[GFN1-xTB (tight binding)] rock salt PbTe (Fm3̄m), under biaxial strain of +0.5% in the (001) plane: volume = 30.5 Å³ per atom; vs experimental value: unstrained PbTe (Fm-3m): volume 29.18 Å³/atom (diffraction)
[PET-OMAD-S (machine-learned potential)] rock-salt LaS (Fm-3m), -2% biaxial strain in the (001) plane: volume = 23.8 Å³ per atom; vs experimental value: unstrained LaS (Fm-3m): volume 25.08 Å³/atom (diffraction)
[PBEsol] C₄Nb₃Zr (Pm3̄m): volume = 11.4 Å³ per atom
[r2SCAN] D022 Al₃Ta: volume = 15.6 Å³ per atom; vs experimental value: volume 15.75 Å³/atom (293 K, diffraction)
[PET-OMat-S (machine-learned potential)] B₆P (R3̄m): volume = 8.8 Å³ per atom
[PBE] ClNa: volume = 23.2 Å³ per atom; vs experimental value: volume 22.19 Å³/atom (diffraction)
[r2SCAN] hcp La (P63/mmc), -0.75% biaxial strain in the (10-10) plane: volume = 37.6 Å³ per atom; vs experimental value: unstrained La (Fm-3m): volume 37.30 Å³/atom (diffraction)
[r2SCAN] antifluorite Na₂Se (Fm3̄m): volume = 25.9 Å³ per atom; vs experimental value: volume 26.31 Å³/atom (diffraction)